First-principles data

According to DFT-PBEsol, the (11-20) surface of ferroelectric LiTaO3 (space group R3c) (5.1 Å slab) has an average distance from each atom to its closest neighbor of 1.866 Å, a vertical distance between the film's topmost and bottommost nuclei of 4.779 Å and a minimum interatomic distance of 1.810 Å.
At the DFT-PBEsol level, CuScW2O8 (space group C2/c) shows a formation enthalpy of -2.29 eV/atom.
According to HSE06@PBE, the (110) surface of rock-salt TlBr (space group Fm-3m) (4.6 Å slab) has a valence band maximum below the vacuum level of 6.28 eV.
At the DFT-PBEsol level, the (10-10) surface of NbTiN2 (space group P-3m1) (10.1 Å slab) shows a calculated bandgap energy of 0.00 eV.
According to SCC-DFTB+LJ (tight binding), the (10-10) surface of lonsdaleite (C) (space group P63/mmc) (H-terminated 10.8 Å slab) has a calculated bandgap energy of 6.94 eV. Experiment gives bulk C (diamond, Fd-3m) a band gap of 5.5 eV.
According to WC, the (110) surface of PdAsSe (space group P213) (4.3 Å slab) has a valence band maximum below the vacuum level of 4.98 eV.
At the DFT-PBEsol level, collapsed tetragonal CaFe2As2 shows an average DOS within approximately ±0.2 eV of the Fermi level of 0.481 states/eV per atom.
At the MACE-MPA-0 (machine-learned potential) level, AgAu7Zn8 (space group Pm-3m) shows a formation enthalpy of -0.19 eV/atom.
At the PBEsol+D3 level, a film, in (11-20) orientation, of B2NP (~7 Å thick, indexed on the ordered crystal's axes) shows an electron affinity (EA) of 4.85 eV.
At the DFT (LDA) level, TiIrO4 (space group Cmmm) shows a cell length a of 6.352 Å, a cell parameter along the b axis of 6.383 Å, a c lattice constant of 3.037 Å, a volumetric mass density of 8.202 g/cm3, an average distance from each atom to its closest neighbor of 1.951 Å and a minimum interatomic distance of 1.949 Å.
According to revPBE, a (11-20) film of CdHgS2 (about 8 Å thick) has a valence band maximum below the vacuum level of 5.80 eV.
According to r2SCAN+SOC, the (010) surface of W5Mo (space group Cmmm) (9.0 Å slab) has a workfunction of 4.86 eV.
According to DFT-PBE, ilmenite NiTiO3 (space group R-3) has a formation enthalpy of -2.07 eV/atom. As measured, it has a formation enthalpy of -1202 kJ/mol (298 K, Kubaschewski's thermochemical tables).
At the r2SCAN+rVV10 level, the (11-20) surface of WC-type NbN (7.3 Å slab) (remark: doubtful: it includes the strain energy of another functional's geometry) shows a surface energy per unit area of 3.53 J/m².
According to DFT-PBEsol, MgAl3B8 (space group P6/mmm) (remark: doubtful) has an average DOS within approximately ±0.4 eV of the Fermi level of 0.115 states/eV per atom.
At the DFT-PBEsol level, a Bi-for-Sb substitution in NiSb2O4 (space group P42/mbc) (1 out of 8) (remark: not the ground state) shows a substitution energy E_sub of 0.42 eV.